Calculated properties

crystal	symmetry	case	method	remark	result	measured
monoclinic Al2S3	Cc	-	r2SCAN	-	K_0 36 GPa	-
orthorhombic BiCoMnO5	Pbam	-	r2SCAN+U	-	K_0 147 GPa	-
GeSi4	Pnma	-	HSE06+D3	-	cell volume per atom 20.0 Å3/atom	-
tetragonal AgGa5S8	P-42m	-	AMSET without the carriers' screening of phonons (r2SCAN's bands fitted to HSE06's, with spin-orbit coupling)	-	relative contribution of polar optical phonons to hole scattering in the pure crystal at 600 K 89 %; AMSET peak σS² along the most favorable axis divided by σS² along the least favorable axis at equal p-type doping and 600 K 133.7; maximum p-type power factor along the best axis at 600 K from AMSET 12.9 μW/(cm K²); AMSET-predicted p-type electrical conductivity at a carrier density of 10¹⁹ cm⁻³ and T = 600 K 5 S/cm; AMSET-calculated mobility at 600 K for a hole concentration of 10¹⁹ cm⁻³ 3 cm²/Vs	-
Ge5Si	C2221	-	r2SCANh	-	calculated E_g (direct) 1.26 eV; calculated band gap with SOC 1.21 eV; crystal density 5.34 g/cm^3; formation energy with respect to competing phases 193 meV/atom	-
cubic AlO8Sn6	F-43m	-	r2SCAN	the magnetic order is undecided	magnetic moment 0.07 μB/atom	-
rhombohedral CrFeO3	R-3	-	r2SCAN+U	-	magnetic moment 0.40 μB/atom	-
monoclinic AsAu2SbTe2	P2_1/c	-	r2SCAN	-	E_form -0.10 eV per atom	-
ZrCoBi	F-43m	(100) surface, no spin	r2SCAN	may be polar	surface energy per unit area 1.88 J/m2	-
hexagonal As3NaSi2Sn	P6_3	-	r2SCAN	-	E_form -0.09 eV per atom	-
monoclinic K4OS2Zn	P2_1/c	-	HSE06	-	calculated E_g (direct) 3.16 eV; crystal density 2.54 g/cm^3; formation energy with respect to competing phases 86 meV/atom	-
BaReOsB2	I-4m2	-	r2SCAN	-	magnetic moment 0.00 μB/atom	-
(2 1 1)-oriented tetragonal Ba2HgO4 surface	I4/mmm	-	r2SCAN	-	surface energy per unit area 0.67 J/m2	-
Ta5S8	P63/mmc	-	r2SCAN, from the Fermi surface	-	average plasma frequency ω_p 1.32 eV	-
GeRuS	Pmn21	-	r2SCAN+rVV10	-	shear modulus G 111 GPa; Young's modulus 271 GPa	-
CaPb4Se5	P4/nmm	-	phonons at Γ and the response to a field (r2SCAN+rVV10)	-	static dielectric constant ε_s (AMSET input) 87.3; effective POP energy 19 meV	-
rhombohedral GaLuMgO4	R3m	-	r2SCAN	-	cell volume per atom 11.9 Å3/atom	-
triclinic Cu8MgO16Y3	P1	-	r2SCAN+U	the magnetic order is undecided	magnetic moment 0.04 μB/atom	-
tetragonal Be2Co4GeSi	P4/mmm	-	r2SCAN	-	cell volume per atom 9.8 Å3/atom	-
(1 1 0)-oriented orthorhombic B6IrW2 surface	Cmcm	-	r2SCAN	-	surface energy per unit area 3.18 J/m2	-
Ga2SbP	I-42d	temperature: 900, bands: hse06, carriers: electrons, doping: 19	perturbation theory (r2SCAN)	-	high-frequency dielectric constant ε_∞ used in the AMSET calculation 12.3	-
hexagonal Al3C3Th	P6_3/mmc	-	r2SCAN, for the best-conducting or the mean polarisation	-	photon energy for an interband contribution of 1 to the imaginary permittivity (light polarized along the best-conducting direction or polarization-averaged) 0.90 eV	-
Zr3Mo3SiC5	R3m	-	r2SCAN with the coupling to phonons	-	r2SCAN Sommerfeld coefficient 10.25 mJ/(mol K²)	-
(1 1 2)-oriented orthorhombic Nb3W surface	Immm	-	r2SCAN	-	surface energy per unit area 2.51 J/m2	-
rhombohedral InSe2Tl	R-3m	temperature: 300	r2SCAN+rVV10	-	lattice thermal conductivity along the most conductive direction at 300 K (BTE, r2SCAN) 1.16 W/m-K; mean κ_lat at 300 K with no phonon–isotope scattering (r2SCAN phonon BTE) 1.05 W/m-K; fractional four-phonon contribution to the inverse lifetime of heat-carrying phonons at 300 K from Boltzmann transport theory at the r2SCAN level 16.2 %; κ-weighted median phonon MFP (r2SCAN, BTE, 300 K) 3.2 nm; r2SCAN phonon thermal conductivity in the a direction at 300 K from Boltzmann transport theory 1.16 W/m-K; κ_ph(300 K) parallel to b from the Peierls–Boltzmann equation at the r²SCAN level 1.16 W/m-K	-
cubic SSn	P2_13	-	HSE06	-	calculated E_g (direct) 2.27 eV	SSn (alpha-SSn, orthorhombic Pnma): smallest direct gap 1.3 eV (single crystal, 300 K, spectroscopic ellipsometry)
cubic SeTh	Fm-3m	-	PBEsol	-	E_form -1.60 eV per atom	-
trigonal Br2Cd2I2Te3	P-3m1	-	r2SCAN+D4	-	cell volume per atom 33.5 Å3/atom	-
(1 0 -2)-oriented monoclinic B4Hf2TaZr surface	Pm	-	r2SCAN	-	surface energy per unit area 2.56 J/m2	-
rhombohedral GaInSeTe	R3m	temperature: 300, bands: hse06, carriers: electrons, doping: 19	phonons at Γ and the response to a field (r2SCAN+rVV10)	-	static dielectric constant ε_s (AMSET input) 10.1; effective POP energy 25 meV	-
monoclinic S14Tm11	C2/m	-	r2SCAN	4f moments left out	magnetic moment 0.00 μB/atom	-
(0 1 0)-oriented orthorhombic C2CuN3 surface	Cmcm	-	r2SCAN+rVV10	-	surface energy per unit area 0.21 J/m2	-